Simulation summary

Q: What does DFT-LDA give for Ti2SnC MAX phase in P63/mmc?
A: The energy of formation is -0.83 eV/atom.

Q: What does MACE-MPA-0 (a learned potential that was trained on PBE), at its own relaxed structure and not DFT's give for Heusler Ru₂MnGa in Fm3̄m?
A: The energy of formation is -0.25 eV/atom.

Task: estimate the r2SCAN0 result for rhombohedral KIO₃.
Answer: computed band gap 4.90 eV
In the lab, KIO3 (P1) shows an optical gap of 4.02 eV (single crystal, 298 K, optical absorption edge).

Q: What does BEEF-vdW give for Heusler Co₂FeGe?
A: The spin moment of Co is 1.47 μB and the spin moment of Fe is 2.96 μB.
Experiment gives it an ordered moment of 2.56 μB (for Fe, 5 K, powder neutron diffraction).

Task: estimate the HSEsol result for Si₂ON₂ in Cmc2₁.
Answer: computed least direct gap 6.55 eV

Task: estimate the optB88-vdW result for NaSmP₂S₆ in P2₁/c (remark: 4f levels left out).
Answer: computed band gap 2.71 eV

Task: estimate the r2SCAN meta-GGA result for SrMg₃SiN₄ in I4₁/a.
Answer: volume 12.6 Å³/atom
In experiments on it, the volume is 12.40 Å³/atom (293 K, diffraction).

Q: What does r2SCANh give for delafossite AgInO₂ in R3̄m (based on the r2SCAN crystal structure)?
A: The computed band gap is 1.46 eV.
When AgInO2 (R-3m) is measured, the band gap is 2.05 eV (3-layer polytype, powder, diffuse reflectance).

Q: What does DFT (PBEsol) give for anatase TiO2 in I41/amd?
A: The lattice constant a is 3.770 Å and the lattice constant c is 9.553 Å.
In experiments on it, a = 3.78, c = 9.51 Å (anatase, single crystal).

Task: estimate the PBEsol, harmonic, on the crystal relaxed again in that result for bismuthinite (Bi₂S₃) (remark: without LO-TO splitting).
Answer: top optical phonon 289 cm-1

Q: What does MS2 give for corundum-type Mg₄Ta₂O₉ in P3̄c1?
A: The volume is 10.7 Å³/atom.
In experiments on it, the volume is 10.82 Å³/atom (diffraction).

Task: estimate the vdW-DF-cx result for C15 HfZn₂ in Fd3̄m.
Answer: volume 15.8 Å³/atom
When it is measured, the volume is 16.34 Å³/atom (diffraction).

Task: estimate the revTPSS result for gamma-Ge₃N₄ in Fd3̄m.
Answer: energy of formation -0.02 eV/atom
As measured, Ge3N4 (phase not stated) has a formation enthalpy of -65.3 kJ/mol (298 K).

Task: estimate the revTPSS result for calcite CaCO3 in R-3c.
Answer: volume 12.5 Å³/atom
Measurements on it find a volume of 12.27 Å³/atom (diffraction).

Task: estimate the DFT (PBEsol) result for Bi2O2Se in I4/mmm.
Answer: volume 18.2 Å³/atom
As measured, it has a volume of 18.49 Å³/atom (diffraction).

Q: What does rev-vdW-DF2 give for α-NbO2 in I41/a?
A: The lattice constant a is 13.711 Å and the lattice constant c is 6.028 Å.
Experiment gives NbO2 (I41/a) a = 13.71, c = 5.985 Å (diffraction).

Task: estimate the BLYP result for orpiment (As₂S₃).
Answer: volume 52.1 Å³/atom
Experimentally, it has a volume of 23.14 Å³/atom (diffraction).

Q: What does rVV10 give for Sr₂SnS₃F₂ in Pnma?
A: The volume is 21.3 Å³/atom.
Experimentally, it has a volume of 20.79 Å³/atom (diffraction).

Task: estimate the BEEF-vdW result for SmAlO₃ in Pnma.
Answer: energy of formation -3.30 eV/atom
Experimentally, SmAlO3 (Pnma) has a formation enthalpy of -1790 kJ/mol (perovskite, 298 K).

Q: What does DFT-LDA give for Ag in Fm-3m?
A: The bulk modulus is 140 GPa.
When it is measured, the bulk modulus is 100 GPa (fcc).

Q: What does MS2 give for half-Heusler TiCoSb?
A: The volume is 16.6 Å³/atom.

Task: estimate the revPBE result for BaZnF₄ in Cmc2₁.
Answer: elastic constant C33 67.2 GPa, elastic constant C44 12.1 GPa and elastic constant C66 22.9 GPa

Task: estimate the r2SCAN+D3 result for GdAlO₃ perovskite.
Answer: bulk modulus 208 GPa
As measured, GdAlO3 (Pnma) has a bulk modulus of 191 GPa (orthorhombic perovskite, single crystal, single-crystal XRD).

Q: What does optB86b-vdW give for wurtzite CdS (remark: without LO-TO splitting)?
A: The top optical phonon is 290 cm-1.
As measured, CdS (F-43m) has a highest zone-centre phonon of 246 cm⁻¹ (film, 4.1 nm, 100 K, in situ resonant Raman).

Task: estimate the BLYP result for monoclinic LaPO₄.
Answer: electronic permittivity 3.45

Q: What does OFR2 give for Sn₄As₃ in R3̄m?
A: The lattice constant a is 4.079 Å and the lattice constant c is 35.912 Å.
In the lab, it shows a = 4.09, c = 36.06 Å (laitakarite type).

Q: What does PET-MAD (a learned potential that was trained on r2SCAN), at its own relaxed structure and not DFT's give for InBr in Cmcm?
A: The volume is 32.5 Å³/atom.
In the lab, it shows a volume of 32.67 Å³/atom (diffraction).

Q: What does rev-vdW-DF2 give for sillenite-type Bi₁₂SiO₂₀?
A: The lattice constant a is 10.146 Å.
Experiment gives it a = 10.103 Å (single crystal).

Q: What does r2SCAN+rVV10 give for α-CaSiN₂?
A: The computed band gap is 4.00 eV.
In the lab, it shows an optical gap of 4.5 eV (at an unstated temperature, by diffuse reflectance).

Q: What does revPBE+D3 give for hexagonal close-packed Tm?
A: The bulk modulus is 47 GPa.
Measurements on Tm (P63/mmc) find a bulk modulus of 44.5 GPa (hcp, 300 K, adiabatic).

Q: What does r2SCAN meta-GGA give for LiSn2As2 in R-3m?
A: The cohesive energy is 3.04 eV per atom.

Q: What does r2SCAN0 give for Bi₂Mo₃O₁₂ in P2₁/c (remark: of the electrons alone, at long wavelengths)?
A: The refractive index is 2.09 and the birefringence is 0.121.